Simulation summary

Experiment gives SrCeO3 (orthorhombic perovskite) a bulk modulus of 110.1 GPa (second-order Birch-Murnaghan fit, high-pressure powder diffraction). With DFT (r2SCAN), we obtain for strontium cerium oxide (P3m1, no. 156) a bulk modulus of 111 GPa.

With SevenNet-l3i5 (machine-learned potential), we obtain for Ag2TaSbO6 (R-3, no. 148) a lowest zone-center optical phonon frequency (negative if imaginary) of 72.73 cm^-1.

In the lab, Ga0.25Al0.75N (alloy, P63mc) shows a band gap of 5.2 eV (film, doped, 295 K, photoluminescence). Calculations on ordered Ga0.25Al0.75N (P-43m, no. 215) (+5.4% shear strain between [001] and [110]) with GW (G₀W₀@PBEsol) yield a calculated lowest direct bandgap of 4.513 eV.

Calculations on Fe3PtPdNi (Amm2, no. 38) (+0.8% uniaxial strain along [100]) with SevenNet-0 (machine-learned potential) yield an average volume per atom of 13 Å³ per atom.

With CHGNet 0.3.0 (machine-learned potential), we obtain for rock-salt PbTe (Fm-3m) (+2.4% uniaxial strain along [001], other dimensions held) a strain energy of 2.618 meV/atom and a uniaxial stress (tension positive) of 0.906 GPa.

With DFT (r2SCAN), we obtain for CaAl2SnO6 (R32, no. 155) a volumetric mass density of 5.135 g/cm3, a mean NN distance of 1.936 Å, an a-axis lattice constant of 5.202 Å, a c lattice constant of 12.78 Å and an average distance from the Ca site to its 3 nearest neighbors of 2.231 Å.

With DFT (PBEsol), we obtain for SnZnO2 (R3m, no. 160) a volumetric mass density of 6.049 g/cm3, a mean NN distance of 2.052 Å, an a-axis lattice constant of 3.287 Å, a c lattice constant of 19.02 Å and an average distance from the Sn site to its 4 nearest neighbors of 2.336 Å.

As measured, unstrained PbTiO3 (P4mm) has a volume of 12.67 Å³/atom (158 K, diffraction). With DFT (PBE), we obtain for lead(II) titanate (Amm2, no. 38) (-0.75% biaxial strain in the (001) plane) an average volume per atom of 13 Å³ per atom.

Calculations on CHfSiO6 (P1, no. 1) with DFT (PBEsol) yield an average electron effective mass of 1.86 m_e.

With optB88-vdW, we obtain for CdCoS2 (R3m, no. 160) an average volume per atom of 21 Å³ per atom.

With rev-vdW-DF2, we obtain for WMoSe2Te2 (P-6m2) (+1.2% biaxial strain in the (0001) plane) a lowest zone-center optical phonon frequency (negative if imaginary) of 24.72 cm^-1.

With r2SCAN+D3(BJ), we obtain for AuSe2NbO7 (Cmcm) a formation energy per atom of -1.3 eV/atom.